{"formula": "BiIn2LaTe4", "sg": "No. 10", "case": "Sn_Bi defect, substitution level 1/4", "xc": "MS1", "theoretical gap between filled and empty levels [eV]": 0.000}
{"formula": "FeNi", "case": "film, in (110) orientation,, ≈10-Å-thick layer, film plane {110} in the underlying cubic frame", "xc": "HSE06", "theoretical band gap [eV]": 0.00}
{"formula": "GaIn2Te2Se", "sg": "No. 107", "case": "(100) surface plane, thickness t = 4.2 Å", "xc": "PBEsol", "density of states within about 0.2 eV of the Fermi level [states/eV per atom]": 0.444}
{"formula": "Th3N4", "sg": "No. 166", "xc": "HSE06", "theoretical widest gap near the Fermi level [eV]": 2.394, "theoretical gap between filled and empty levels [eV]": 2.394, "observed": "band gap = 1.7 eV"}
{"formula": "tetragonal SiS2", "sg": "No. 122", "case": "Fe_Si defect, dopant: Fe, 25%", "xc": "CAM-B3LYP", "remark": "doubtful", "theoretical widest gap near the Fermi level [eV]": 2.981}
{"formula": "TiPo", "sg": "No. 194", "case": "(11-20) surface plane, thickness t = 5.6 Å", "xc": "HSE06", "remark": "doubtful: it includes the strain energy of another functional's geometry", "surface energy [J/m2]": 0.40}
{"formula": "SnV2", "sg": "No. 139", "case": "(110) surface plane, thickness t = 11.4 Å", "xc": "HSE06", "remark": "doubtful: it includes the strain energy of another functional's geometry", "surface energy [J/m2]": 1.58}
{"formula": "V5Ru6Zn", "sg": "Cmmm", "xc": "PBEsol", "bulk modulus [GPa]": 270}